Computed values

We ran r²SCAN on BaSnNbN3 [#14] and found that its E_f is -0.9 eV/atom.

When V3MnO [#123] is calculated with r²SCAN, the E_f is -0.8 eV/atom.

When AuAlWO6 [#5] (no spin) is calculated with r²SCAN, the E_f is -1.9 eV/atom.

We ran r²SCAN on Mg4HgO5 [#166] and found that its E_f is -2.4 eV/atom.

When Fe3Co4Al [R-3m] is calculated with r²SCAN, the E_f is -0.3 eV/atom.

We ran HSE06 on Cs3CoFe3O8 [#9] and found that its E_f is -1.6 eV/atom.

We ran r²SCAN+rVV10 on Nb2SeS2 [P21/m] and found that its E_f is -1.2 eV/atom.

When Ag2CrSi [#129] is calculated with r²SCAN, the E_f is -0.1 eV/atom.

When CrRu4Ga3 [#139] is calculated with GGA-PBEsol, the E_f is -0.2 eV/atom.

We ran r²SCAN on MnZrGeN3 [C2] and found that its E_f is -0.9 eV/atom.

We ran r²SCAN+rVV10 on S4O4 [#71] and found that its E_f is -0.6 eV/atom.

When Mg11Ni2Mn7Ge10O40 [#166] is calculated with r²SCAN+U, the E_f is -2.3 eV/atom.

When BeMnAlBO6 [#14] is calculated with r²SCANh, the E_f is -2.6 eV/atom.

We ran r²SCAN on V2Cr4Ga3N3 [#63] and found that its E_f is -0.6 eV/atom.

We ran r²SCAN on TaMoCrC [#129] and found that its E_f is 0.0 eV/atom.

When Cs8Rb4TiPb5Sn3S4 [#1] is calculated with r²SCAN+rVV10, the E_f is -0.8 eV/atom.

When CsFeO2 [Cc] is calculated with r²SCAN+U, the E_f is -1.8 eV/atom.

When CuCoIn2Se5 [P1] is calculated with r²SCAN+rVV10, the E_f is -0.5 eV/atom.

When Rh2S3 [#148] is calculated with r²SCAN, the E_f is -0.6 eV/atom. In the lab, Rh2S3 (Pbcn) shows a formation enthalpy of -260 kJ/mol (298 K, thermochemical tables).

We ran r²SCAN on Ca4TiO5 [#166] and found that its E_f is -3.0 eV/atom.

When FeInWO6 [#149] is calculated with r²SCAN+U, the E_f is -2.0 eV/atom.

When β-PbF2 is calculated with r²SCAN, the E_f is -2.6 eV/atom. Experimentally, it has a formation enthalpy of -675.99 kJ/mol (beta, 298.15 K).

We ran r²SCAN+rVV10 on NbBi2Sb [#49] and found that its E_f is -0.1 eV/atom.

We ran r²SCAN+rVV10 on AgNiPS4 [#11] and found that its E_f is -0.3 eV/atom.

When Ca3WInAs5 [#1] is calculated with r²SCAN, the E_f is -0.8 eV/atom.

When Ti5Si2O [#63] is calculated with r²SCAN, the E_f is -1.2 eV/atom.

When Y2ScNi2Bi5 [#166] is calculated with r²SCAN+rVV10, the E_f is -0.5 eV/atom.

When Mn3CoP3 [#12] is calculated with r²SCAN+rVV10, the E_f is -0.6 eV/atom.

When La6O8(O2) [C2/m] is calculated with r²SCAN, the E_f is -3.5 eV/atom.

We ran r²SCAN+U on BaTmFe2O5 [#51] and found that its E_f is -2.6 eV/atom.

When Nb6Mn6ZnGaSi4 [#189] is calculated with r²SCAN, the E_f is -0.5 eV/atom.

When La3Pd3Ge [#44] is calculated with r²SCAN, the E_f is -0.9 eV/atom.